Computed values

1. Al3BP3Sb (space group Amm2): HSEsol+SOC calculated minimum vertical band gap 1.394 eV
2. PbBiO2F (space group P21/m): PBEsol+D3 calculated minimum vertical band gap 2.366 eV
3. AgAlTe2 (space group P-4m2), on the lattice of AgGaTe2: MS2 calculated minimum vertical band gap 0.965 eV [experimental value: unstrained AgAlTe2 (chalcopyrite, I-42d): band gap 2.27 eV (300 K)]
4. SrCaS2 (space group R-3m): SCAN+rVV10 calculated minimum vertical band gap 3.437 eV
5. CdI2-type SiS2, at 4.5 GPa: HSE06+D3(BJ) calculated minimum vertical band gap 2.887 eV
6. CaB2ZrO6 (space group R-3c): WC calculated minimum vertical band gap 4.454 eV
7. monoclinic Ag2CO3: r²SCAN calculated minimum vertical band gap 1.545 eV
8. PtSnS (space group Pca21): DD-r2SCANH calculated minimum vertical band gap 1.212 eV
9. Ag2HgCl2Br2 (space group C2): GW (G₀W₀@r2SCAN) calculated minimum vertical band gap 2.953 eV
10. LaAlPAs (space group P-4m2): MGGAC calculated minimum vertical band gap 0.334 eV
11. half-Heusler HfRhSb (space group F-43m): HSE06 calculated minimum vertical band gap 2.205 eV
12. tetragonal SrC2 (space group I4/mmm), +0.5% biaxial strain in the (100) plane: PBE0 calculated minimum vertical band gap 4.510 eV
13. ordered Cd0.5Hg0.5Se0.5Te0.5 (space group Pmm2): revPBE0 calculated minimum vertical band gap 1.202 eV
14. chalcopyrite CuBSe2 (space group I-42d), +1.5% biaxial strain in the (001) plane, other dimensions held: HSE12 calculated minimum vertical band gap 2.731 eV
15. K2Na2SiO4 (space group C2/m): HSE06 calculated minimum vertical band gap 1.951 eV
16. CdGaSbTe (space group R3m): HSE06 calculated minimum vertical band gap 0.614 eV, hole effective mass m_h* harmonically averaged over directions 0.099 mₑ
17. Sc2PbSnO6 (space group R3), +3% biaxial strain in the (0001) plane, other dimensions held: DD-r2SCANH calculated minimum vertical band gap 4.137 eV
18. Cu2AlBS4 (space group I-4): HSE06 calculated minimum vertical band gap 3.023 eV
19. alpha-GeS, +1.5% shear strain between [010] and [100]: rVV10 calculated minimum vertical band gap 1.356 eV [experimental value: unstrained GeS (Pnma): smallest direct gap 1.6 eV (single crystal, room-temperature absorption)]
20. HgMg3S2Se2 (space group Pmm2): BLYP calculated minimum vertical band gap 1.413 eV
21. BeCd3Te3Se (space group R3m): PBEsol0 calculated minimum vertical band gap 2.394 eV
22. C (space group Fd-3m), -1.5% biaxial strain in the (110) plane: HSE06 calculated minimum vertical band gap 6.784 eV [experimental value: unstrained C (diamond, Fd-3m): smallest direct gap 7.3 eV]
23. yavapaiite-type BaGeP2O8: HISS+SOC calculated minimum vertical band gap 8.046 eV
24. Li2LaBiTe4 (space group P2/m): r2SCAN+D3(BJ)+SOC calculated minimum vertical band gap 1.020 eV